First-principles data

Q: What does r2SCAN give for tetragonal Pd4Cu3Sn [P4/mmm]?
A: The colour CIELAB (L*) is 82, the colour CIELAB (a*) is 1, the colour CIELAB (b*) is 7 and the colour CIELAB (C*) is 7.

Q: What does r2SCAN+rVV10 give for stannite Cu2CdGeTe4?
A: The distance to the next valence band is 0.00 eV.

Q: What does r2SCAN give for monoclinic V4CrFe [C2/m]?
A: The states at the Fermi level is 0.55 per eV per atom.

Task: estimate the r2SCAN result for orthorhombic ScHf5Fe6 [Immm].
Answer: unscreened plasma energy of free electrons 3.99 eV, least unscreened plasma energy over polarisations 3.90 eV, lowest plasmon 16.19 eV, sunlight absorbed by an opaque piece 49 %, daylight through a 10 nm film 21 % and width of hyperbolic range 0.00 eV

Q: What does r2SCAN+U shifted to the HSE06 gap give for tetragonal BaSr3Mo4O12 [P4/nmm]?
A: The refractive index at long wavelengths is 2.80, the electronic permittivity is 7.86, the refractive index at 589 nm is 2.65, the birefringence at long wavelengths is 0.743, the birefringence at 589 nm is 0.637 and the onset of direct absorption at 1 per μm is 1.12 eV.

Task: estimate the r2SCAN result for monoclinic Y2Ag2Se3S [Cm].
Answer: field gradient Vzz (Ag) 5.87 ×10²¹ V/m², field gradient's asymmetry (Ag) 0.06, field gradient Vzz (S) 4.53 ×10²¹ V/m², field gradient's asymmetry (S) 0.44, quadrupole coupling size (S) 7.61 MHz and highest NQR line (S) 3.93 MHz

Q: What does r2SCAN+U give for Mn2SnF8 [C2/m]?
A: The nearest neighbours (Sn–F) is 1.95 Å and the nearest neighbours (Mn–F) is 2.09 Å.

Q: What does r2SCAN give for orthorhombic Ca2GaSi [Amm2]?
A: The bulk modulus is 49 GPa.

Q: What does r2SCAN give for hexagonal TbIr3B2 [P6/mmm]?
A: The reflectance (450 nm) is 46 %, the reflectance (550 nm) is 57 %, the reflectance (633 nm) is 54 % and the reflectance (650 nm) is 53 %.

Q: What does r2SCAN+U give for trigonal CdInPuCl6 [P-31c]?
A: The magnetisation is 0.20 T.

Task: estimate the r2SCAN result for Mg4Ni2GaAl [P-6m2].
Answer: volume 17 Å³/atom

Q: What does r2SCAN+rVV10 shifted to the HSE06 gap give for triclinic C26H26N2O3S [P1]?
A: The refractive index at 589 nm (at 52° from b) is 1.71, the refractive index at 589 nm (at 21° from c) is 1.77 and the refractive index at 589 nm (at 30° from a) is 4.47.

Q: What does r2SCAN give for La3Al4Si4 [Immm]?
A: The plasma frequency is 3.44 eV, the rms Fermi velocity is 4.30 ×10⁵ m/s, the resistivity times mean free path is 19.9 ×10⁻¹⁶ Ω m², the lowest plasma frequency is 3.35 eV, the highest plasma frequency is 3.55 eV and the resistivity times mean free path along best axis is 18.3 ×10⁻¹⁶ Ω m².

Task: estimate the r2SCAN result for Sr2AuO2Cl [R-3m].
Answer: distance to the next valence band 0.04 eV

Q: What does HSE06 give for rhombohedral AgCl3 [R-3m]?
A: The computed band gap is 1.7 eV.

Task: estimate the r2SCAN + SOC result for monoclinic Y4Te2SeS4 [C2/m].
Answer: valence spin splitting 0.00 meV, valence spin splitting coefficient α 0.00 eV Å, conduction spin splitting 0.00 meV and conduction spin splitting coefficient α 0.00 eV Å

Q: What does r2SCAN+U give for triclinic FeTe6O13 [P-1]?
A: The bulk over shear modulus is 1.79, the longitudinal sound speed is 3.70 km/s, the transverse sound speed is 2.10 km/s, the mean sound speed is 2.33 km/s, the Debye temperature is 284 K and the minimum lattice thermal conductivity is 0.74 W/(m K).

Task: estimate the r2SCAN result for ZrPt2Ag [P4/mmm].
Answer: interband ε2 (3 eV) 15 and interband ε2 (5 eV) 13

Task: estimate the r2SCAN result for pyrochlore neodymium zirconate.
Answer: elastic constant (C11) 299 GPa, elastic constant (C12) 114 GPa and elastic constant (C44) 95.6 GPa

Task: estimate the r2SCAN result for orthorhombic Zn3O(SO4)2 (zinc oxysulfate) [Cmcm].
Answer: gap slope with pressure 41.3 meV/GPa, computed gap slope with log volume -3.29 eV, computed least direct gap slope with log volume -3.29 eV and hydrostatic bulk modulus 79.7 GPa

Q: What does r2SCAN give for tetragonal Sc4Pd4Pt5 [I4/m]?
A: The computed band gap is 0.0 eV.

Task: estimate the r2SCAN+rVV10 result for monoclinic K2SiO2(OH)2·5H2O [P21].
Answer: mean Bader basin volume (K) 19.6 Å³, mean Bader basin volume (H) 1.7 Å³, mean Bader basin volume (Si) 2.8 Å³ and mean Bader basin volume (O) 17.9 Å³

Task: estimate the r2SCAN+rVV10 result for Sc5SbTe4 [I4/m].
Answer: states at the Fermi level per eV per atom of its element (Sc 3d) 1.19, states at the Fermi level per eV per atom of its element (Sb 5s) 0.006, states at the Fermi level per eV per atom of its element (Sb 5p) 0.073, states at the Fermi level per eV per atom of its element (Te 5s) 0.006 and states at the Fermi level per eV per atom of its element (Te 5p) 0.068

Q: What does r2SCAN+rVV10 shifted to the HSE06 gap give for tetragonal H2S (hydrogen sulphide) [I41/acd]?
A: The refractive index at long wavelengths is 1.63, the electronic permittivity is 2.66, the refractive index at 589 nm is 1.66, the birefringence at long wavelengths is 0.077, the birefringence at 589 nm is 0.081 and the Abbe number is 38.
As measured, H2S (Pbcm) has a refractive index of 1.633 (film, at 670 nm, 80 K, two-angle laser interferometry).

Q: What does r2SCAN give for CaZn11Ge [C2/m]?
A: The interband ε2 (0.5 eV) is 105, the interband ε2 (0.75 eV) is 101, the interband ε2 (1 eV) is 84, the interband ε2 (1.25 eV) is 60, the interband ε2 (1.5 eV) is 47 and the interband ε2 (2 eV) is 32.

Q: What does HSE06 give for orthorhombic Cs2MgSn [Cmcm]?
A: The computed band gap is 0.7 eV.

Task: estimate the r2SCAN+rVV10 result for monoclinic Ba8AgN2 [C2/m].
Answer: plasma frequency 1.30 eV, rms Fermi velocity 2.37 ×10⁵ m/s, resistivity times mean free path 76.4 ×10⁻¹⁶ Ω m², lowest plasma frequency 1.11 eV, highest plasma frequency 1.59 eV and resistivity times mean free path along best axis 55.4 ×10⁻¹⁶ Ω m²

Q: What does r2SCAN+U give for BiCu3O4 [Pm-3n]?
A: The nearest neighbours (Cu–O) is 2.02 Å and the nearest neighbours (Bi–O) is 2.47 Å.

Task: estimate the r2SCAN result for NiPdZn2 [P4/mmm].
Answer: interband ε2 (3 eV) 9.5 and interband ε2 (5 eV) 8.8

Task: estimate the r2SCAN result for Sc2Cu2Sn [Cmmm].
Answer: computed band gap 0.0 eV

Task: estimate the r2SCAN result for trigonal Ba3Sr6Zn [P-3m1].
Answer: shear modulus 5.9 GPa, Young's modulus 15.1 GPa, Poisson ratio 0.27, density 2.95 g/cm³, hydrostatic bulk modulus 11.0 GPa and universal anisotropy index 3.4

Task: estimate the r2SCAN+rVV10 result for C16H12CoN2O4 [Cc].
Answer: volume 11 Å³/atom